Simulation summary

Ti3N2O3 [Cmc21] | DFT-LDA | calculated lowest direct band-gap energy E_dir 1.760 eV
NbBiS2Se2, free-standing 2D crystal, biaxially strained in plane by +1.5% | DFT (PBE) | strain energy 3.767 meV/atom | mean normal membrane stress (tension positive) 0.887 N/m
SrSbNO2 [#140] | DFT (PBEsol) (remark: doubtful) | D(E) averaged from about 0.4 eV below to about 0.4 eV above E_F 0.120 states/eV per atom
TiTe2, free-standing 2D crystal | DFT (PBEsol) | E_vac − E_F 4.89 eV
RuAs4 [P-1] | PET-OMAD-S (machine-learned potential) (remark: without LO-TO splitting) | highest phonon wavenumber at q = 0 (without LO–TO splitting) 294 cm^-1
ReMoW2Te8 [#6], at a pressure of 6 GPa | PBE+D3(BJ) | a-axis length 6.214 Å | cell parameter along the b axis 3.393 Å | c 12.82 Å | density ρ 10.33 g/cc | mean NN distance 2.692 Å | minimum first-shell coordination distance d_min of Re 2.655 Å
Ni2RuMo3Si3 [#156] | DFT (PBE) | D(E) averaged from about 0.2 eV below to about 0.2 eV above E_F 0.309 states/eV per atom
SmCa [#166] | MACE-MPA-0 (machine-learned potential) | ΔH_f 0.10 eV/atom
CoCu2 [P-3m1] | DFT (PBEsol) | D(E) averaged from about 0.2 eV below to about 0.2 eV above E_F 0.784 states/eV per atom | average v_F 3.870 10⁵ m/s | spin polarization ratio near the Fermi energy -54.38 % | maximum local spin moment 1.462 Bohr magnetons | Drude ħω_p (rms average over x, y and z) 6.580 eV | unscreened plasma energy in the basal plane 6.671 eV
CoPtRu2Si4 [#6] | DFT (PBE) | volume 13.5 Å³ per atom
Zn3Zr [#221] | SevenNet-0 (machine-learned potential) | volume 16.8 Å³ per atom
eskolaite (Cr2O3) | DFT (PBEsol) | maximum local spin moment 2.522 Bohr magnetons [measured: ordered moment 2.76 μB (corundum, for Cr, extrapolated to 0 K)]
Ag2Li3Cl4Br [R3m] | MACE-MPA-0 (machine-learned potential) | Voigt–Reuss–Hill shear modulus 5.33 GPa | Hill-averaged Young's modulus 14.82 GPa | elastic constant C11 29.15 GPa | elastic constant C12 16.80 GPa | elastic constant C13 18.12 GPa | elastic constant C33 46.67 GPa
isoferroplatinum (FePt3) | MACE-MPA-0 (machine-learned potential) (remark: not the ground state) | Voigt–Reuss–Hill shear modulus 99.54 GPa | Hill-averaged Young's modulus 263.3 GPa | elastic constant C11 346.9 GPa | elastic constant C12 198.1 GPa | elastic constant C44 121.0 GPa
CrY2CaO6 [#148], at a pressure of 8 GPa | DFT-LDA | net spin moment 0.20 μ_B/atom
GaLi [#227] | optB86b-vdW | D(E) averaged from about 0.2 eV below to about 0.2 eV above E_F 0.175 states/eV per atom | average v_F 5.358 10⁵ m/s
Mg6SeTe5 [#156] | DFT-LDA | hole conductivity effective mass (directional harmonic mean) 0.414 m₀
In5P3As2 [#8], under uniaxial strain of +1.2% in the [010] direction | DFT (PBEsol) | volume 26.6 Å³ per atom
Sn2S3Se [#156] | DFT (PBE) | calculated E_gap 0.62 eV
chalcopyrite GaAgS2 [#122] | DFT (PBEsol) | K_0 73 GPa [measured: bulk modulus 67 GPa (chalcopyrite)]
zinc-blende ZnS [F-43m], -0.75% biaxial strain in the (110) plane | DFT (PBEsol) | volume 19.1 Å³ per atom [measured: unstrained ZnS (F-43m): volume 19.84 Å³/atom (diffraction)]
Sn2ZrHfO8 [#115] | MACE-MPA-0 (machine-learned potential) | Voigt–Reuss–Hill shear modulus 31.83 GPa | Hill-averaged Young's modulus 89.30 GPa | elastic constant C11 258.5 GPa | elastic constant C12 98.61 GPa | elastic constant C13 120.8 GPa | elastic constant C33 189.1 GPa
In5P4As [#119] | PBE+D4 | calculated lowest direct band-gap energy E_dir 0.334 eV
LuYLa2O6 [#156], under uniaxial strain of +1.5% in the [11-20] direction | DFT (PBE) | strain energy 0.318 meV/atom | uniaxial tensile stress (negative in compression) 0.514 GPa
CuCo [#187], under uniaxial strain of -1% in the [11-20] direction | DFT-LDA | net spin moment 0.78 μ_B/atom
Ni4V4Si7 [#139] | DFT (PBE) | net spin moment 0.04 μ_B/atom
CrPtS4 [P2/m] | DFT (r2SCAN) | D(E) averaged from about 0.2 eV below to about 0.2 eV above E_F 0.403 states/eV per atom | spin polarization ratio near the Fermi energy 21.97 % | maximum local spin moment 2.617 Bohr magnetons
HfZnO3 [#161] | SevenNet-0 (machine-learned potential) | volume 11.8 Å³ per atom
BiY4AsO4 [#12], under uniaxial strain of -4.5% in the [010] direction | DFT (PBEsol) | maximum distance from As to its first-shell neighbors 3.875 Å | average lateral strain 1.618 %
Al4LiNa3O8 [#5], in the unit cell of LiCu3Al4O8 | DFT (PBEsol) | electron effective mass 0.44 m₀
ScP2S4I [#123], at a pressure of 4.5 GPa | PBEsol+SOC | calculated E_gap 0.00 eV
PbSiC2 [P3m1], -1.5% biaxial strain in the (10-10) plane, other dimensions held | PET-OMat-S (machine-learned potential) | strain energy 7.545 meV/atom | average in-plane normal stress (+ tensile, − compressive) -5.786 GPa